CoRuTa₄ [P4/mmm] by SevenNet-0 (machine-learned potential) → ΔHf 0.10 eV per atom
TiSnSe₄ [I4̄m2] by GGA-PBE (remark: without LO-TO splitting) → highest-frequency Γ mode without LO–TO splitting 303 cm^-1
fcc titanium by GGA-PBEsol → electronic DOS in a window of about ±0.2 eV centered on the Fermi energy 1.648 states/eV per atom, mean Fermi velocity ⟨vF⟩ 3.553 10⁵ m/s
α-titanium tribromide by rev-vdW-DF2 → crystal density 4.453 g/cm³, average distance from each atom to its closest neighbor 2.574 angstrom, unit cell dimension a 6.324 angstrom, unit cell dimension c 18.58 angstrom, mean Ti-site bond distance (CN = 6) 2.575 angstrom [observed: density 4.24 g/cm³ (rhombohedral, X-ray diffraction), a = 6.47, c = 18.65 Å (α, 298 K)]
ordered Si₃.₅Ge₁.₅C₂ [Imm2] by GGA-PBEsol → unit cell dimension a 3.289 angstrom, b-axis length 23.97 angstrom, unit cell dimension c 4.992 angstrom, crystal density 3.904 g/cm³, average distance from each atom to its closest neighbor 2.019 angstrom, shortest Ge–neighbor distance in the first coordination shell 2.298 angstrom
Hf₄ZrCN₄ [R3m] by PET-OMat-S (machine-learned potential) → V/N 11.9 A^3/atom
Al₂B₃N₅ [Cm], -1.5% (001) biaxial strain by HSE → computed energy gap 3.81 eV
ordered InP₀.₂₅As₀.₇₅ [R3m] by GFN1-xTB (tight binding) → G_VRH 15.86 GPa, Young's modulus (Voigt–Reuss–Hill average) 43.47 GPa, elastic stiffness constant C11 81.29 GPa, elastic stiffness constant C12 45.46 GPa, elastic stiffness constant C13 40.87 GPa, elastic stiffness constant C33 86.86 GPa
LiPb₂ReO₆ [Fm3̄m] by GGA-PBEsol → computed Eg^dir 1.518 eV
MoSSe, two-dimensional (2D) nanosheet by WC (remark: without LO-TO splitting) → highest-frequency Γ mode without LO–TO splitting 439 cm^-1
PdPb₂ [I4/mcm], +0.5% (001) biaxial strain by r²SCAN → V/N 23.8 A^3/atom [observed: unstrained PdPb2 (I4/mcm): volume 22.95 Å³/atom (diffraction)]
CrTaO4 [Pmn21] by HSEsol → magnetization M 0.50 μB/atom